Compound & Space group & System & Method & Remark & Result & experiment \\
\hline
MgScCu$_{4}$ & F$\bar{4}$3m, No. 216 & - & HSE06 & - & formation energy -0.21 eV/atom & - \\
AgInSnS$_{4}$ & I$\bar{4}$, No. 82 & - & r²SCAN & - & electron effective mass 0.22 m_e & - \\
chalcopyrite beryllium silicon nitride & - & at 2.5 GPa & DSH & - & computed band gap 5.72 eV & - \\
TaRuZnNi & Pmmm & - & PBEsol & - & volume 13.5 Å³/atom & - \\
SrCd$_{2}$Ag$_{3}$ & P6/mmm, No. 191 & - & optB88-vdW & doubtful: it includes the strain energy of another functional's geometry & formation energy -0.23 eV/atom & - \\
SnZnSeTe & Pm, No. 6 & - & r²SCAN & - & computed smallest direct gap 0.288 eV & - \\
CsHO & Cmc21 & -3% biaxial strain in the (001) plane & DD-r²SCANH & - & computed smallest direct gap 7.607 eV & - \\
V$_{2}$InN & R$\bar{3}$m, No. 166 & - & rVV10 & - & formation energy -0.54 eV/atom & - \\
ScNi$_{2}$Ge$_{2}$ & I4/mmm, No. 139 & on the lattice of ScNi2Si2 & LDA & - & density of states within about 0.2 eV of the Fermi level 0.689 states/eV per atom & - \\
TiPdZnIn & F$\bar{4}$3m, No. 216 & - & PET-OMat-S (machine-learned potential) & - & formation energy -0.34 eV/atom & - \\
V$_{3}$Ta$_{2}$TiC$_{6}$ & P4mm, No. 99 & - & HSE12 & - & density of states within about 0.4 eV of the Fermi level 0.302 states/eV per atom & - \\
MgTe (magnesium telluride) & P4$_{2}$/mnm, No. 136 & - & PET-MAD-S 1.6+D3(BJ) (machine-learned potential) & - & volume 34.6 Å³/atom & MgTe (P63mc): volume 33.00 Å³/atom (diffraction) \\
Pb$_{3}$SrO$_{4}$ & Pm$\bar{3}$m, No. 221 & - & r²SCAN+rVV10 & - & formation energy -1.67 eV/atom & - \\
TaTiMo$_{10}$ & C2/m, No. 12 & - & EAM (force field) & - & transverse speed of sound in a polycrystal 3.280 km/s; elastic Debye temperature 433.9 K & - \\
WTaAl$_{2}$ & Cmmm, No. 65 & - & SCAN & - & formation energy -0.10 eV/atom & - \\
V$_{2}$GaC & R3m, No. 160 & - & MACE-MPA-0 (machine-learned potential) & - & bulk modulus 163 GPa & - \\
Hf$_{3}$N$_{4}$ (trihafnium tetranitride) & C2/m, No. 12 & -2.25% biaxial strain in the (001) plane, other dimensions held & vdW-DF2 & - & computed band gap 1.00 eV & unstrained Hf3N4 (I-43d): band gap 2.05 eV (soft X-ray absorption and emission spectroscopy) \\
Ge$_{5}$Si$_{2}$C & Cmm2, No. 35 & at 16 GPa & SCAN+rVV10 & - & density of states within about 0.2 eV of the Fermi level 0.036 states/eV per atom & - \\
YCl (yttrium monochloride) & R$\bar{3}$m, No. 166 & - & HSE06 & doubtful: a missing or small moment may come from starting with too little spin, or none & density of states within about 0.2 eV of the Fermi level 1.618 states/eV per atom; mean Fermi velocity 1.194 10⁵ m/s & - \\
LaMg$_{2}$Ag$_{4}$ & I4/mmm, No. 139 & - & r²SCAN & - & formation energy -0.27 eV/atom & - \\
ScTe (scandium monotelluride) & P$\bar{6}$m2, No. 187 & - & SOGGA & - & density of states within about 0.2 eV of the Fermi level 1.247 states/eV per atom; mean Fermi velocity 2.759 10⁵ m/s & - \\
AsSeBr & R3m, No. 160 & - & rev-vdW-DF2 & - & bulk modulus 28 GPa & - \\
Al$_{2}$WO$_{6}$ & P$\bar{3}$1m, No. 162 & -2.4% biaxial strain in the (0001) plane & DD-r²SCANH & - & computed band gap 4.73 eV & - \\
Cs$_{2}$InBiIBr$_{5}$ & P1, No. 1 & - & PBEsol & without LO-TO splitting & highest zone-center phonon 144 cm-1 & - \\